Simulation summary

compound	space group	case	method	cell volume per atom [Å3/atom]	experiment
Cd4 Mg1 S4 Te1	R3m, rhombohedral	+2.4% uniaxial deformation along [0001]	DFT (r2SCAN)	27	-
Co3 Ni3 W2	R32, rhombohedral	+1.5% isotropic strain within the (0001) plane	EAM (force field)	13	-
Pd2SiS6	C2/m	-	r²SCAN+D3(BJ)	19	-
C1 Mg1 Zn1	F-43m, cubic	-	PET-OMat-S (machine-learned potential)	12	-
C3 Hf4 In1	P6₃/mmc, hexagonal	-	PET-OMAD-S (machine-learned potential)	15	-
scheelite LuVO₄	-	+1.6% isotropic strain within the (001) plane	PET-OMAD-S+D3(BJ) (machine-learned potential)	11	unstrained LuVO4 (I41/amd): volume = 12.80 Å³/atom (298 K, diffraction)
In6 S3 Se2 Te1	P3m1, trigonal	-3% uniaxial deformation along [11-20]	PET-OMat-S+D3(BJ) (machine-learned potential)	28	-
Cu5Hg2Al	I4/mmm	-	DFT (r2SCAN)	14	-
B1 C2 Sc2 Ta2	P1, triclinic	-	SevenNet-0 (machine-learned potential)	14	-
Ir1 V7	I4/mmm, tetragonal	-	hybrid DFT (HSE06)	13	-
Ag3PO4	P-43n	+0.75% biaxial strain in the (001) plane	hybrid DFT (HSE06)	14	unstrained Ag3PO4 (P-43n): volume = 13.68 Å³/atom (diffraction)
Ge2 W1	P6₂22, hexagonal	-	DFT (PBEsol)	15	-